formula; space group; case; theory; remark; result; measured
C4 Hf1 Si1 Ti6; P-6m2, No. 187; -; PET-MAD-S 1.6 (machine-learned potential); -; "shear modulus (Hill average) 94.14 GPa; Young's modulus (Hill average) 235.3 GPa; elastic constant C11 300.6 GPa; elastic constant C12 94.24 GPa; elastic constant C13 85.04 GPa; elastic constant C33 280.8 GPa"; -
As2 B3 Sb1; I-4m2, No. 119; -2% (001) biaxial strain; PET-OMAD-S (machine-learned potential); -; "energy relative to the unstrained cell 9.108 meV/atom; mean in-plane stress, positive in tension -5.029 GPa"; -
ordered Ba0.5Ca0.5InN; Imma, No. 74; -; PET-OMAD-S (machine-learned potential); -; volume 21 Å³/atom; -
Ca4 O1 S3; Pmn2_1, No. 31; -; r2SCAN; -; volume 25 Å³/atom; -
Y2Ru2Zn; Immm; +2.4% shear strain between [010] and [100]; PBEsol; -; lowest optical phonon at the zone centre (negative if imaginary) 112.3 cm⁻¹; -
Ba3Se2Te; P-3m1; -; PBEsol; -; calculated band gap 1.5 eV; -
TiNb2N; P4/nmm; -; LDA; -; density of states within about 0.2 eV of the Fermi level 0.722 states/eV per atom; -
KNO2; C2; -; GAM; -; "lowest optical phonon at the zone centre (negative if imaginary) 70.83 cm⁻¹; mean electronic relative permittivity 2.096; long-wavelength refractive index (mean over directions) 1.448"; KNO2 (R-3m): refractive index 1.466 (at 589 nm, in the basal plane)
Ge2 Si2 V1 W1; Cm, No. 8; -; optB88-vdW; -; density of states within about 0.2 eV of the Fermi level 0.362 states/eV per atom; -
BeCdSeTe; Pmm2; +1.5% biaxial strain in the (100) plane; PET-MAD-S 1.6 (machine-learned potential); without LO-TO splitting; highest zone-center phonon frequency 452 cm-1; -
Cd4 Mg2 Se1 Te5; P3m1, No. 156; -; PBEsol; -; calculated smallest direct gap 0.613 eV; -
ordered Mo0.5W0.5S3; P4cc, No. 103; -; rev-vdW-DF2; -; formation energy -0.5 eV/atom; -
Al4 N3 P1; P-43m, No. 215; +0.75% (001) biaxial strain; PBEsol; -; "lowest optical phonon at the zone centre (negative if imaginary) 234.2 cm⁻¹; mean lattice thermal conductivity at 300 K 59.88 W/(m K); lattice thermal conductivity across the c axis at 300 K 60.47 W/(m K); lattice thermal conductivity along the c axis at 300 K 58.70 W/(m K); mean lattice thermal conductivity at 300 K with a single isotope of each element 59.89 W/(m K)"; -
Mg1 S4 Te2 Zn5; Cm, No. 8; lattice fixed to that of CdZn5S4Te2; OFR2; -; calculated band gap 1.1 eV; -
Co1 Pd1 Ti4; P4/mmm, No. 123; -; r²SCAN+SOC; -; calculated band gap 0.0 eV; -
Cu1 Ga1 Mg4; I422, No. 97; -; HSE03; -; lowest optical phonon at the zone centre (negative if imaginary) 116.4 cm⁻¹; -
NO2 (nitrogen dioxide); P-1, No. 2; at a pressure of 8 GPa; rVV10; -; lowest optical phonon at the zone centre (negative if imaginary) 133.5 cm⁻¹; -
Cl1 I2 Rb3; P-3m1, No. 164; -; TM; -; formation energy -1.8 eV/atom; -
Ag1 Au1 Ba1 Mg2; I4mm, No. 107; -; LDA; -; formation energy -0.4 eV/atom; -
K2ZnCdSTe2; Cm; -; LDA; -; volume 30 Å³/atom; -
Ca3 Mg1 Se4; Imm2, No. 44; -; r2SCAN; -; "hole mass (harmonic mean over directions) 0.439 m_e; highest zone-centre vibration of the computed cell 263.5 cm⁻¹"; -
Ca1 O4 Rb2 Th1; P2/m, No. 10; -; optB88-vdW; -; volume 18 Å³/atom; -
Ca1 S2 Sc1; P6_3/mmc, No. 194; -; mBEEF; -; formation energy -2.1 eV/atom; -
H2 Li2 O1 S1; Pmn2_1, No. 31; -; N12; -; "mean electronic relative permittivity 2.947; long-wavelength refractive index (mean over directions) 1.717"; -
SnGe2SiO8; Cmmm; -; SG4; -; mean electron effective mass 0.25 m_e; -
Al6P3As2Sb; P3m1; -; PBEsol; -; bulk modulus 74 GPa; -
Hf4AsC2S; P-6m2; on the lattice of Hf4AuC2S; r2SCAN; -; phonon-limited resistivity at 300 K 30 μΩ cm; -
Al1 Cu1 Ga4 Te8; P-42m, No. 111; -; PBEsol; -; formation energy -0.3 eV/atom; -
Rb4Au2HCl; P2/m; -; AM05; doubtful: it includes the strain energy of another functional's geometry; formation energy -0.5 eV/atom; -
MgSb2O6 (magnesium antimonate); C2/m, No. 12; -; r2SCAN; -; calculated smallest direct gap 2.125 eV; MgSb2O6 (P42/mnm): optical gap 4.3 eV (powder, optical)
O2 Sr1 V1; R-3m, No. 166; -; LAK; not the ground state; net magnetic moment 0.8 μB/atom; -
As4 Mg3 P2 Sr3; P-62m, No. 189; -; r2SCAN; -; "density 3.860 g/cm³; mean distance to the nearest neighbour 2.681 Å; lattice constant a 7.576 Å; lattice constant c 6.037 Å; mean distance from the Mg site to its 6 nearest neighbours 2.807 Å"; -